Simulation summary

Crystal; Symmetry; System; Functional; Remark; Result; measured
TiPdNiAl; F-43m; -; DFT-r2SCAN; -; volume 13.8 Å³ per atom; -
In3GaPSb3; R3m; at 0.5 GPa; DFT-r2SCAN; -; "lattice constant a 4.431 Å; lattice constant c 43.57 Å; density 5.448 g/cm³; mean distance to the nearest neighbour 2.661 Å; shortest distance from Ga to its first shell of neighbours 2.644 Å; longest distance from Ga to its first shell of neighbours 2.692 Å"; -
high-temperature hexagonal BaAl2O4; -; -1.5% [1-100] uniaxial strain; DFT-PBEsol; -; volume 14.7 Å³ per atom; unstrained BaAl2O4 (P6322): volume = 14.82 Å³/atom (diffraction)
Hf2TiRuN4; P2/m; -; MACE-MPA-0 (machine-learned potential); without LO-TO splitting; top optical phonon 422 cm⁻¹; -
P; Amm2; ε_biax = -2% in the (001) plane; PBEsol on HSE06 bands+SOC; -; "electron mobility at 300 K (mean over directions) 186.7 cm²/(V s); electron mobility at 300 K (in the strained plane, on average) 195.8 cm²/(V s); electron mobility at 300 K (normal to the strained plane) 168.3 cm²/(V s); hole mobility at 300 K (mean over directions) 135.2 cm²/(V s); hole mobility at 300 K (in the strained plane, on average) 110.6 cm²/(V s); hole mobility at 300 K (normal to the strained plane) 184.6 cm²/(V s)"; unstrained P (Cmce): electron mobility = 220 cm²/(V s) (polycrystal, 295 K, Hall mobility, Hall effect), hole mobility = 350 cm²/(V s) (polycrystal, 295 K, Hall mobility, Hall effect)
In4AlN5; R3m; -; r2SCAN+rVV10+SOC; -; energy of formation -0.37 eV per atom; -
La2W4SiGe3C2; I4mm; -; rev-vdW-DF2; -; density of states within about 0.4 eV of the Fermi level 0.466 states/eV per atom; -
SnVS4; P2/m; -; rVV10; -; "density 3.948 g/cm³; mean distance to the nearest neighbour 2.443 Å; lattice constant a 5.562 Å; lattice constant b 3.525 Å; lattice constant c 6.392 Å; β of the conventional cell 90.79 °"; -
Mg2Zn3O5; I-4m2; at 1.5 GPa; DFT-r2SCAN; -; theoretical band gap 1.92 eV; Zn0.6Mg0.4O (alloy, wurtzite, P63mc): optical gap = 4.35 eV (film, 298 K, direct-gap plot, excitonic edge, barrier layer, optical transmittance)
BaAlGaSe4; Ama2; -; r2SCAN+D4; -; mean electron mass 0.46 electron masses; -
Ti2ZnGe; I4/mmm; -; mBEEF; -; energy of formation -0.44 eV per atom; -
VPtS3Se; P3m1; -; HSE06+D3(BJ); -; largest spin moment on one atom 1.403 μB; -
Ba2MnH7; Cm; -; HISS+SOC; -; theoretical smallest direct gap 3.729 eV; -
CsReCl6; R-3; -; DFT-PBEsol; -; bulk modulus 11 GPa; -
Mg2TiCu; I4/mmm; -; DFT-PBEsol; without LO-TO splitting; top optical phonon 288 cm⁻¹; -
ZnAl2SeTe3; P1; ε = -2.25% along [001], all other strain components zero; DFT-r2SCAN; -; static permittivity 9.4; -